Calculated properties

[DFT (PBEsol)] cubic NiCuAs in F-43m, #216: lowest optical phonon at the zone centre (negative if imaginary) = 168.2 cm⁻¹
[r2SCAN+D3(BJ)] rhombohedral Sr3Bi2Se6 in R-3m, #166, -1.5% uniaxial strain along [1-100]: volume = 29.6 Å³/atom
[r2SCAN+D3(BJ)-ATM] ZrTiC2 in P4/mmm: density of states within about 0.2 eV of the Fermi level = 0.136 states/eV per atom, Drude plasma energy (mean over directions) = 3.349 eV, Drude plasma energy (in the basal plane) = 3.319 eV, Drude plasma energy (along c) = 3.409 eV, resistivity times mean free path, ρλ (mean over directions) = 27.98 10⁻¹⁶ Ω m², resistivity times mean free path, ρλ (in the basal plane) = 28.79 10⁻¹⁶ Ω m²
[r2SCAN meta-GGA] orthorhombic TaVNi6 in Cmmm, #65: density of states within about 0.4 eV of the Fermi level = 0.620 states/eV per atom, highest zone-centre vibration of the computed cell = 284.2 cm⁻¹, energy of mixing from TaNi3 and VNi3 in the I4/mmm structure = 12.82 meV/atom
[r2SCAN+D3(BJ)] hexagonal BaAlInO4 in P6_3, #173: theoretical band gap = 3.00 eV
[DFT (PBEsol)] monoclinic AuP2 in P2_1/c, #14: energy of formation = -0.06 eV/atom
[SCAN+rVV10] tetragonal CaYTiPt2 in I-4m2, #119: volume = 22.4 Å³/atom
[HISS] PbSi4C2Ge3 in Imm2: theoretical band gap = 0.00 eV
[HSE06 hybrid DFT] ScInSe2 in P63/mmc, +2% biaxial strain in the (0001) plane: lattice constant a = 3.983 Å, lattice constant c = 15.27 Å, density = 5.029 g/cm³, mean distance to the nearest neighbour = 2.874 Å, shortest distance from Sc to its first shell of neighbours = 2.741 Å, longest distance from Sc to its first shell of neighbours = 2.741 Å
[DFT (PBEsol)] cubic Sr6ZrSe8 in Fm-3m, #225: static permittivity = 12.7
[DFT (PBEsol)] TaGeP in P4/nmm: density of states within about 0.2 eV of the Fermi level = 0.232 states/eV per atom
[r2SCAN meta-GGA] scheelite-type CaMoO4 in I41/a, +2% biaxial strain in the (110) plane: lowest optical phonon at the zone centre (negative if imaginary) = 109.1 cm⁻¹, mean electronic relative permittivity = 3.675, long-wavelength refractive index (mean over directions) = 1.917; vs experiment: unstrained CaMoO4 (powellite, tetragonal, I41/a): refractive index = 1.974 (at 589 nm)
[r2SCAN meta-GGA] Cs3RbAu2AsP in Pm, on the lattice of Cs3KAu2AsP (remark: doubtful): mean electronic relative permittivity = 6.263, long-wavelength refractive index (mean over directions) = 2.503
[BEEF-vdW] rhombohedral H3SBr in R3m, #160, +1.5% uniaxial strain along [1-100] (remark: doubtful: it relaxed to a cell whose proportions differ from the given one's by over 8%): theoretical band gap = 4.46 eV
[r2SCAN meta-GGA] tetragonal Cs2CaMgP2 in P-4m2, #115: density = 3.404 g/cm³, mean distance to the nearest neighbour = 3.110 Å, lattice constant a = 4.799 Å, lattice constant c = 8.309 Å, mean distance from the P site to its 4 nearest neighbours = 2.787 Å
[DFT (PBEsol)] Cd2AlBiO6 in R3 (remark: without LO-TO splitting): top optical phonon = 636 cm-1
[r2SCAN meta-GGA] hexagonal aluminum antimonide in P6_3/mmc, #194, +2% biaxial strain in the (0001) plane, other dimensions held (remark: without LO-TO splitting): top optical phonon = 290 cm-1; vs experiment: unstrained AlSb (F-43m): highest zone-centre phonon = 319 cm⁻¹ (infrared reststrahlen reflectivity)
[r2SCAN meta-GGA] La6MoO12 in R-3, +1.5% biaxial strain in the (10-10) plane: static permittivity = 35.4
[DD-r2SCANH] ilmenite sodium niobate: theoretical smallest direct gap = 6.911 eV; vs experiment: NaNbO3 (Pbcm): smallest direct gap = 4.45 eV (295 K, spectroscopic ellipsometry)
[DFT (PBEsol)] orthorhombic K2CaTe2 in Ibam, #72: mean electron mass = 0.29 m_e
[r2SCAN meta-GGA] CaGeF6 in R-3, on the lattice of SrGeF6: static permittivity = 4.9
[DFT-LDA] tetragonal YMo2Al4 in I4/mmm, #139: density of states within about 0.2 eV of the Fermi level = 0.498 states/eV per atom
[HSE12s] trigonal Hf2ZrCN2 in P3m1, #156: theoretical band gap = 0.00 eV
[DFT (PBEsol)] monoclinic NaLi3Be2TeS3 in Cm, #8: volume = 18.0 Å³/atom